First-principles data

According to PBEsol, WGe2 in I4/mmm, #139 has an average volume per atom of 14.9 Å³/atom.

At the r2SCAN level, HfNb3Ru2N6 in P3m1, #156 shows an average volume per atom of 10.9 Å³/atom.

At the PBEsol level, Ta3AlB8 in P6/mmm, #191 shows an average volume per atom of 9.0 Å³/atom.

At the r2SCAN level, AgTl2AlF6 in Fm-3m, #225 shows an average volume per atom of 15.2 Å³/atom.

According to PET-MAD-S 1.6 (machine-learned potential), Cu2InAlS3Se in P1 has an average volume per atom of 20.5 Å³/atom.

At the r2SCAN level, Al5PAs3Sb in R3m, #160 shows an average volume per atom of 23.6 Å³/atom.

At the PET-OMAD-S (machine-learned potential) level, SrPtAs2 in P2/m, #10 shows an average volume per atom of 23.1 Å³/atom.

According to HSE06, Sc2In2S in R-3m, #166 has an average volume per atom of 22.5 Å³/atom.

At the PBEsol level, V8CrW3 in C2/m, #12 shows an average volume per atom of 13.5 Å³/atom.

At the rVV10 level, 2H-TaS2 ((0001)-plane biaxial strain: +1.5%) shows an average volume per atom of 20.3 Å³/atom. In experiments on unstrained TaS2 (P63/mmc), the volume is 19.18 Å³/atom (diffraction).

At the r2SCAN+D4 level, Mg4HgSTe4 in R3m, #160 shows an average volume per atom of 31.4 Å³/atom.

At the PET-OMat-S (machine-learned potential) level, Ga2BP3 in P3m1, #156 shows an average volume per atom of 17.7 Å³/atom.

At the PET-OMat-S+D3(BJ) (machine-learned potential) level, ZnIn2SnN4 in I-4, #82 shows an average volume per atom of 14.7 Å³/atom.

At the PBEsol level, WPd2Ag in P4/mmm, #123 shows an average volume per atom of 15.2 Å³/atom.

At the EAM (force field) level, CuAl2-type Ta2Ni in I4/mcm shows an average volume per atom of 15.4 Å³/atom. As measured, it has a volume of 15.55 Å³/atom (diffraction).

According to GFN1-xTB (tight binding), Si4GeSn3 in Pmm2, #25 has an average volume per atom of 25.7 Å³/atom.